Calculated properties

[LDA] trirutile-type nickel tantalate: formation energy = -2.64 eV atom⁻¹
[PBE+D3] zircon lutetium orthovanadate: formation energy = -3.00 eV atom⁻¹
[PET-OMATPES (a learned potential that was trained on r2SCAN), at its own relaxed structure and not DFT's] cubic mercuric fluoride: formation energy = -1.60 eV atom⁻¹; vs experiment: formation enthalpy -422.6 kJ/mol (cubic, 298 K)
[revPBE] LiEuPSe4 (Ama2): formation energy = -0.87 eV atom⁻¹
[PBE+D3] L12 Rh3Zr (Pm-3m): formation energy = -0.71 eV atom⁻¹
[LDA] NdTe2 (P4/nmm): formation energy = -1.30 eV atom⁻¹
[PBE0] terbium indate (P63cm): formation energy = -2.70 eV atom⁻¹
[LAK] sellaite (magnesium fluoride): formation energy = -3.94 eV atom⁻¹; vs experiment: formation enthalpy -1124.2 kJ/mol (298 K)
[PBEsol] A15 Cr3Ga: formation energy = -0.08 eV atom⁻¹; vs experiment: formation enthalpy -47.2 kJ/mol (powder, 298 K, direct synthesis calorimetry)
[HSEsol] Mn5Si3O12 (Ia-3d): formation energy = -2.44 eV atom⁻¹
[r2SCAN+rVV10] Al3Pt2 (P-3m1): formation energy = -1.05 eV atom⁻¹; vs experiment: formation enthalpy -475 kJ/mol (quoted from the de Boer and Pretorius compilations)
[r2SCAN0] InPS4 (I-4): formation energy = -0.54 eV atom⁻¹
[B3LYP] CsCuS6 (P-1) (remark: it relaxed far from the starting structure): formation energy = -0.39 eV atom⁻¹
[RPBE] Tl2Te (C2/c) (remark: it relaxed far from the starting structure): formation energy = -0.34 eV atom⁻¹; vs experiment: formation enthalpy -80.3 kJ/mol (298 K)
[BLYP] indium(I) iodide (Cmcm) (remark: it relaxed far from the starting structure): formation energy = -0.65 eV atom⁻¹; vs experiment: formation enthalpy -116.3 kJ/mol (298 K)
[HSEsol] thallium cadmium sulfate (P213): formation energy = -1.46 eV atom⁻¹
[PBE+D3] trigonal cesium antimony chloride (P321): formation energy = -1.58 eV atom⁻¹
[OFR2] AgAsSe2 (R-3m): formation energy = -0.09 eV atom⁻¹; vs experiment: AgAsSe2 (phase not stated): formation enthalpy -54.4 kJ/mol (298 K, EMF)
[revPBE+D3] C14 Cr2Ti (P63/mmc): formation energy = -0.08 eV atom⁻¹
[PBE+D3] lithium nitride (P6/mmm): formation energy = -0.49 eV atom⁻¹; vs experiment: formation enthalpy -165 kJ/mol (298 K)
[BLYP] MoBr3 (Pmmn) (remark: it relaxed far from the starting structure): formation energy = -0.67 eV atom⁻¹; vs experiment: MoBr3 (phase not stated): formation enthalpy -284 kJ/mol, or -0.736 eV/atom (298 K)
[BEEF-vdW] NaBH4 (P42/nmc): formation energy = -0.32 eV atom⁻¹; vs experiment: NaBH4 (Fm-3m): formation enthalpy -0.3258 eV/atom (298 K)
[B3LYP] S3TaTl (Pnma): formation energy = -0.98 eV atom⁻¹
[LDA] β-RuP4 (P-1): formation energy = -0.55 eV atom⁻¹
[revTPSS] Cd4P2I3 (Pbca): formation energy = -0.30 eV atom⁻¹
[LDA] cubic calcium fluoride: formation energy = -4.22 eV atom⁻¹; vs experiment: formation enthalpy -1228 kJ/mol (fluorite, 298.15 K)
[PBE0] alpha-arsenic telluride: formation energy = 0.01 eV atom⁻¹; vs experiment: formation enthalpy -9 kcal/mol (298 K)
[PBE0] BaSnS2 (P21/c): formation energy = -1.44 eV atom⁻¹
[r2SCAN+D4] antifluorite diberyllium boride (Fm-3m): formation energy = 0.04 eV atom⁻¹; vs experiment: formation enthalpy -16.7 kcal/mol, or -0.241 eV/atom (298 K)
[MS2] GaNb4S8 (F-43m): formation energy = -1.10 eV atom⁻¹
[r2SCAN+D4] trigonal magnesium bismuthide: formation energy = -0.33 eV atom⁻¹; vs experiment: formation enthalpy -126.8 kJ/mol
[rev-vdW-DF2] GdPd (Cmcm): formation energy = -0.89 eV atom⁻¹; vs experiment: formation enthalpy -165.2 kJ/mol (powder, direct synthesis calorimetry)